Simulation summary

Measurements on unstrained CuAlS2 (chalcopyrite, I-42d) find a band gap of 3.35 eV. PBEsol gives hexagonal copper aluminum sulfide (#194) (on the lattice of CuGaS2) a calculated bandgap of 1.37 eV.

PBE predicts that CaF2 (Fm-3m) (-1% biaxial strain in the (111) plane) has an effective mass of electrons of 0.56 m_e.

Experimentally, ZnCa2N2 (I4/mmm) has a smallest direct gap of 1.9 eV (crystalline ZnCa2N2, powder). r²SCAN predicts that tetragonal ZnCa2N2 (#139) has a calculated Eg^dir of 1.373 eV.

PBE predicts that tetragonal bilayer strontium ruthenate has a ΔEf of -1.96 eV/atom.

PBE gives Al4PAs3 (Amm2) a ΔEf of -0.52 eV/atom.

HSE06 gives a sheet of GaCuBr4 a calculated bandgap of 1.77 eV.

rev-vdW-DF2 predicts that zinc-blende boron antimonide has a volume per atom of 18.5 Å³ per atom.

LDA predicts that monoclinic Ta2Nb2AsBi3 (#5) has a ΔEf of 0.15 eV/atom.

PBE+D3(BJ) gives TiSnS4 (P3m1) (remark: doubtful) a hole effective mass (harmonic mean over directions) of 0.760 m_e.

GFN1-xTB (tight binding) predicts that aluminum arsenide (+3% shear strain between [001] and [110]) has an E(ε) − E(0) of 2.303 meV atom⁻¹ and a shearing stress of 1.135 GPa.

PBE+D4 gives monoclinic GaBiO3 (#12) (-0.8% uniaxial strain along [001]) an E(ε) − E(0) of 0.041 meV atom⁻¹ and a σ_uniaxial (tensile > 0) of -0.295 GPa.

r²SCAN+rVV10 predicts that rhombohedral zinc silicon nitride (#160) (+3% biaxial strain in the (10-10) plane, other dimensions held) has a calculated bandgap of 0.82 eV.

PBE gives tetragonal Ni2Sr2O5 (#123) a net magnetic moment μ of 0.33 μB/atom.

PBEsol predicts that hexagonal CuIn3S3Te2 (#189) has a ΔEf of -0.13 eV/atom.

LDA gives trigonal CdPb2I6 (#156) (remark: doubtful: it includes the strain energy of another functional's geometry) a ΔEf of -0.92 eV/atom.

rigid-ion Morse (force field) gives orthorhombic ordered Ge0.5Si0.5O2 (#65) (+1% uniaxial strain along [010]) a lowest optical phonon frequency at Γ (imaginary shown as negative) of 184.1 cm^-1.

PBE gives trigonal Ru3TiCN3 (#156) a ΔEf of 0.18 eV/atom.

PBE+D3(BJ) gives rhombohedral CuHFCl (#160) (+2% biaxial strain in the (0001) plane, other dimensions held) a calculated Eg^dir of 1.053 eV.

HSE06@PBE predicts that Hf3ZrO8 (Amm2) (+2% uniaxial strain along [001]) has a calculated Eg^dir of 6.511 eV.

PBE+D3(BJ) predicts that monoclinic SnZrSe4 (#10) has a density of states at the Fermi level of 0.249 states/eV per atom, an arithmetic mean of the Voigt and Reuss shear moduli of 17.11 GPa and a Young's modulus (Voigt–Reuss–Hill average) of 44.20 GPa.

r²SCAN predicts that rhombohedral ordered ScIn0.5Al0.5O3 (#146) (at 6 GPa) has a volume per atom of 10.8 Å³ per atom.

PET-OMat-S (machine-learned potential) predicts that ruthenium metal has a lowest optical phonon frequency at Γ (imaginary shown as negative) of 190.3 cm^-1.

PBE predicts that trigonal Zn3Cd3S4Se2 (#156) has a ΔEf of -0.67 eV/atom.

PBE+D3(BJ) gives trigonal ordered In0.5Ga0.5S0.5Te0.25Se0.25 (#157) a ΔEf of -0.45 eV/atom.

PBEsol predicts that monoclinic NbTiN2 (#12) (+1.5% uniaxial strain along [010]) has a largest N–ligand distance in the first coordination shell of 2.197 angstrom and an average strain perpendicular to the loading direction of -0.420 %.

PBE predicts that tetragonal NbHf3O8 (#115) (+0.8% biaxial strain in the (110) plane) has an E(ε) − E(0) of 1.405 meV atom⁻¹ and a mean in-plane stress σ∥ (positive = tensile) of 2.811 GPa.

LDA gives rhombohedral Ti5CN4 (#166) a volume per atom of 9.2 Å³ per atom.

GLLB-SC predicts that tetragonal lithium orthothiophosphate (#121) (+1.5% biaxial strain in the (110) plane) (remark: doubtful) has an effective mass of electrons of 1.24 m_e.

TPSS gives Ga5AlN6 (R3) an effective mass of electrons of 0.18 m_e.

MACE-MPA-0 (machine-learned potential) gives Au2O2Se (I4/mmm) (remark: without LO-TO splitting) a highest Γ-point phonon frequency of 456 cm^-1.

PET-OMat-S (machine-learned potential) predicts that rhombohedral Pb3Si3N8 (#146) has an arithmetic mean of the Voigt and Reuss shear moduli of 47.36 GPa, a Young's modulus (Voigt–Reuss–Hill average) of 126.9 GPa, a c11 of 183.1 GPa, a c12 of 79.98 GPa, a c13 of 100.1 GPa and a c33 of 301.3 GPa.

PBEsol gives tetragonal CaSrPBr (#123) a c44 of 20.05 GPa.